DFT results

Formula & Symmetry & Case & Method & Remark & Result & measured \\
\hline
Cu2LiSbS4 & No. 82 & - & HSE06 hybrid DFT & - & calculated direct band gap 1.46 eV; theoretical density 3.94 g cm⁻³; signed distance to the hull of all other phases (positive above) 8 meV/atom & - \\
ferroelectric orthorhombic ZrO2 & - & - & r2SCAN, of the electrons alone & - & optical index n 2.245; optical birefringence 0.068 & ZrO2 (baddeleyite, P21/c): size of the birefringence = 0.07 (single crystal, at 589 nm); ZrO2 (phase not stated): refractive index = 2.13 \\
Cr6Cs4S7 & No. 187 & - & r2SCAN+rVV10 & - & maximum magnetic moment on an individual atom 3.05 μ_B; μ_0M_s 0.00 T; energy of the lowest non-ferromagnetic order relative to the ferromagnetic state -355 meV per magnetic atom & - \\
SnReCl8 & Immm & - & r2SCAN+rVV10 & - & E_form -0.99 eV per atom & - \\
GaNaF4 & No. 88 & - & an optimally tuned hybrid (PBE-based) & - & SR exact-exchange weight from optimal tuning 43.6 %; quadratic spread of the Wannier function used to tune the functional 0.67 Å² & - \\
V3RbO6 & No. 11 & - & r2SCAN+U & the magnetic order is undecided & magnetic moment 0.40 Bohr magnetons per atom & - \\
CuPS3 & C2221 & - & r2SCANh & - & calculated direct band gap 2.26 eV; theoretical density 3.18 g cm⁻³; signed distance to the hull of all other phases (positive above) 6 meV/atom & CuPS3 (P42/mnm): band gap = 2.2 eV (298 K, UV-vis diffuse reflectance) \\
Ca5Mo2As4S2 & C2/m & - & r2SCAN meta-GGA & - & E_form -1.26 eV per atom & - \\
Zr6InPb & Fm-3m & - & r2SCAN meta-GGA & - & E_form -0.26 eV per atom & - \\
Cr5FeS8 & No. 12 & - & r2SCAN meta-GGA & - & maximum magnetic moment on an individual atom 3.25 μ_B; μ_0M_s 0.59 T; absolute DOS spin polarization at EF 100 %; energy of the lowest non-ferromagnetic order relative to the ferromagnetic state -55 meV per magnetic atom & - \\
Ta2CN & No. 166 & - & DFT (PBE) & - & theoretical density 14.51 g cm⁻³; signed distance to the hull of all other phases (positive above) 92 meV/atom; E_coh per atom 8.13 eV per atom; electronic density of states at the Fermi level N(EF) 0.27 per eV per atom & - \\
MoNb2Zr2B4 & No. 71 & spin polarisation off & r2SCAN meta-GGA & - & theoretical density 7.38 g cm⁻³; E_coh per atom 6.76 eV per atom; electronic density of states at the Fermi level N(EF) 0.44 per eV per atom & - \\